Calculated properties

[optB86b-vdW] Pd2GeSi [P21/m]: density of states within about 0.2 eV of the Fermi level = 0.271 states/eV per atom
[PBE+D3(BJ)] InCuBr4 [C2/m], under 1.5 GPa pressure: longest distance from In to its first shell of neighbours = 2.736 Å, change in volume = -5.967 %
[revPBE] PtMg2Li [Fm-3m]: lowest optical phonon at the zone centre (negative if imaginary) = 148.9 cm⁻¹
[DFT-r2SCAN] Ga2InScO6 [P3m1] (remark: doubtful): hole mass (harmonic mean over directions) = 0.865 m_e
[DFT (LDA)] Hg2SeS [P-4m2], -3.6% biaxial strain in the (100) plane, other dimensions held: energy relative to the unstrained cell = 31.55 meV/atom, mean in-plane stress, positive in tension = -5.651 GPa
[r2SCAN+D3(BJ)] CuSr2O2I2 [I4/mmm], -2.4% strain applied along the [110] axis (remark: doubtful): density of states within about 0.2 eV of the Fermi level = 0.126 states/eV per atom
[PET-OMAD-S (machine-learned potential)] W3TaSi3Ge [Pmm2], -1.6% equibiaxial strain in (100): volume = 15 Å³ per atom
[GFN1-xTB (tight binding)] Ga4AlAs5 [R3m] (remark: without LO-TO splitting): highest zone-center phonon = 332 cm⁻¹
[DFT (LDA)] ZrHfCr2N4 [Cmmm], -4.5% equibiaxial strain in (001): calculated band gap = 0.0 eV
[HSE06@PBE] SnSe2, sheet, +0.5% biaxial strain in its plane: calculated smallest direct gap = 1.740 eV
[DFT-r2SCAN] monoclinic zirconia: calculated band gap = 4.1 eV; vs observed: band gap 5.5 eV
[PET-OMat-S (machine-learned potential)] Ge9Si [I-4m2], +1.2% equibiaxial strain in (001): volume = 24 Å³ per atom